compound, symmetry, system, functional, result, measured
NbN, "Fm-3m, no. 225", -, HSE06 hybrid DFT, lattice constant a 4.379 Å, a = 4.38 Å (B1 (rock-salt))
orthorhombic GeS2, "Fdd2, no. 43", -, rVV10, formation energy -0.31 eV per atom, "GeS2 (P21/c): formation enthalpy -0.431 eV per atom (at 298 K, by fluorine bomb calorimetry)"
Sr2CuO2Cl2, "I4/mmm, no. 139", -, B3LYP, static dielectric constant 10.6, static permittivity 8.3 (quoted experimental value)
perovskite KNiF3, "Pm-3m, no. 221", -, r²SCAN+D3, formation energy -2.66 eV per atom, -
body-centered cubic Ag3PO4, -, r2SCAN-optimized structure, DD-RSH-CAM with spin-orbit coupling, theoretical least direct gap 3.24 eV, -
CoB, Pnma, -, BEEF-vdW, lattice constant a 5.191 Å; lattice constant b 3.059 Å; lattice constant c 3.932 Å, "a = 5.247, b = 3.045, c = 3.954 Å (Guinier powder XRD, on the paper's own axes)"
CaB6, "Pm-3m, no. 221", -, r²SCAN0, lattice constant a 4.129 Å, a = 4.154 Å (D2_1)
alpha-LiIO3, -, -, HSE06 hybrid DFT, formation energy -0.87 eV per atom, formation enthalpy -120.31 kcal/mol (298 K)
klockmannite CuSe, P63/mmc, -, r²SCAN-L, volume 20.2 Å³ per atom, volume 19.31 Å³/atom (diffraction)
orthorhombic Al2W3O12, -, -, r²SCAN+D4, volume 15.2 Å³ per atom, -
CeB6, "Pm-3m, no. 221", -, optB88-vdW, spin moment of Ce 0.83 μB, "ordered moment 0.7 μB (CaB6 type, for Ce, 1.3 K)"
hexagonal Sc3In, "P6_3/mmc, no. 194", -, r²SCAN+rVV10, cohesive energy 4.21 eV per atom, -
olivine-type BeAl2O4, -, -, r²SCANh, elastic constant C33 545 GPa; elastic constant C44 153 GPa; elastic constant C66 152 GPa, -
C-type Lu2O3, -, -, r²SCANh, elastic constant C33 252 GPa; elastic constant C44 85.2 GPa; elastic constant C66 85.2 GPa, -
Cr3B4, "Immm, no. 71", -, DFT (PBE), volume 8.0 Å³ per atom, volume 8.20 Å³/atom (diffraction)
TiBr2, "P-3m1, no. 164", -, rVV10, theoretical least direct gap 0.13 eV, -